First-principles data

Task: estimate the r²SCAN+rVV10 result for BePbSTe (R3m).
Answer: average band velocity magnitude at EF 12.09 10⁵ m/s

Q: What does PBE give for tetragonal VLaO₄ (I4₁/amd)?
A: The lattice parameter along the a axis is 7.532 angstrom, the unit-cell parameter c is 6.565 angstrom, the volumetric mass density is 4.527 g/cm3, the average distance from each atom to its closest neighbor is 1.855 angstrom, the smallest first-neighbour distance of vanadium is 1.727 angstrom and the largest V–ligand distance in the first coordination shell is 1.727 angstrom.
In experiments on it, a = 7.458, c = 6.542 Å (X-ray diffraction).

Q: What does PBE give for Rh₂CuO₄ (Fd3̄m)?
A: The net magnetic moment μ is 0.14 μB per atom.

Task: estimate the PBE result for In₅NP₃As (Cm).
Answer: cell volume per atom 24.6 Å^3/atom

Q: What does PBEsol give for InGa3As3Bi (Amm2)?
A: The lattice parameter along the a axis is 4.187 angstrom, the b is 8.404 angstrom, the unit-cell parameter c is 11.89 angstrom, the volumetric mass density is 6.015 g/cm3, the average distance from each atom to its closest neighbor is 2.503 angstrom and the smallest first-neighbour distance of gallium is 2.452 angstrom.

Q: What does PBEsol give for Ti₂SrBaO₆ (R3m) (biaxially strained by +2% in the (0001) plane)?
A: The minimum optical phonon frequency ω_min at the Γ point (imaginary modes negative) is 76.95 cm^-1, the average electronic part of the relative permittivity is 5.976, the long-wavelength refractive index n∞ averaged over polarisation directions is 2.445 and the double refraction (ne − no) is -0.105.
In the lab, Ba0.5Sr0.5TiO3 (alloy, Pm-3m) shows an electronic permittivity of 5.37 (298 K, square of refractive index, film deposited at 0% OMR, refractive index squared) and a refractive index of 2.37 (film, at 600 nm, 298 K).

Q: What does LDA give for NbTi₂N₃ (I4/mmm) (biaxially strained by +1.5% in the (001) plane)?
A: The cell volume per atom is 9.8 Å^3/atom.

Q: What does rSCAN give for TaZrC₂ (P4/mmm)?
A: The formation energy from the elements is -0.91 eV per atom.

Q: What does PET-OMat-S (machine-learned potential) give for GeSi₃O₈ (Cmmm)?
A: The minimum optical phonon frequency ω_min at the Γ point (imaginary modes negative) is 184.6 cm^-1.

Q: What does LDA give for Al₂GaN₃ (P3m1) (in the unit cell of InAl₂N₃)?
A: The calculated smallest direct gap is 2.200 eV.
As measured, Al2GaN3 (alloy, P63mc) has a band gap of 4.87 eV (film, optical transmittance and reflectance).

Task: estimate the PBEsol result for Co₆MoNb (P6̄m2) (2.5 GPa).
Answer: cell volume per atom 11.2 Å^3/atom

Task: estimate the LDA result for PdPtCo₂ (Pmmm) (biaxially strained by +1.5% in the (001) plane).
Answer: N(E) within ~0.2 eV of EF 1.246 states/eV per atom, average band velocity magnitude at EF 2.983 10⁵ m/s, spin polarisation of the electronic states near the Fermi level -68.41 % and maximum local spin moment 1.801 μ_B

Task: estimate the PBE result for Al₈Mn₄Ti (I4/mmm).
Answer: N(E) within ~0.4 eV of EF 0.742 states/eV per atom

Task: estimate the SevenNet-l3i5 (machine-learned potential) result for Al₃GaO₆ (R3) (biaxially strained by +2.4% in the (0001) plane).
Answer: cell volume per atom 9.4 Å^3/atom

Q: What does r²SCAN give for 3C-GaP?
A: The me* is 0.30 m_0.
In the lab, it shows an electron mass of 0.25 m_e (n-type, cyclotron mass, B along [100], pulsed-field cyclotron resonance).

Q: What does rev-vdW-DF2 give for ZnSnO2 (P4mm) (at 6 GPa)?
A: The volumetric change is -16.12 %.

Q: What does r²SCAN give for an atomically thin sheet of In₄Se₃S (strained +2.4% along both in-plane axes)?
A: The average distance from each atom to its closest neighbor is 2.630 angstrom, the out-of-plane distance between the outermost atoms is 5.271 angstrom, the smallest first-neighbour distance of sulfur is 2.564 angstrom and the largest S–ligand distance in the first coordination shell is 2.576 angstrom.

Q: What does GFN1-xTB (tight binding) give for Al7P2As5 (R3m) (+1% biaxial strain in the (0001) plane)?
A: The energy relative to the unstrained structure is 1.795 meV atom⁻¹ and the average in-plane stress (σxx + σyy)/2 (tensile > 0) is 1.324 GPa.

Task: estimate the LDA+SOC result for Bi₂SnMg (R3m).
Answer: cell volume per atom 35.9 Å^3/atom

Task: estimate the PET-OMAD-S (machine-learned potential) result for GaYN₂ (P4̄m2) (uniaxial strain ε = -1.5% along [001]).
Answer: cell volume per atom 14.4 Å^3/atom

Q: What does GW (G₀W₀@PBE) give for GeZr2O6 (C2) (+1.5% uniaxial strain along [001])?
A: The calculated band gap is 6.47 eV.

Task: estimate the LDA result for AuFe₃ (Pm3̄m).
Answer: compression modulus 169 GPa

Q: What does LDA give for Ge₂Bi₂O₅ (P3̄m1)?
A: The cell volume per atom is 14.5 Å^3/atom.

Q: What does PBEsol give for GeSi₂N₄ (P2₁/m) (under biaxial strain of +3% in the (001) plane, other dimensions fixed)?
A: The hole effective mass mh* harmonically averaged over directions is 1.084 m_0 and the average in-plane stress (σxx + σyy)/2 (tensile > 0) is 13.99 GPa.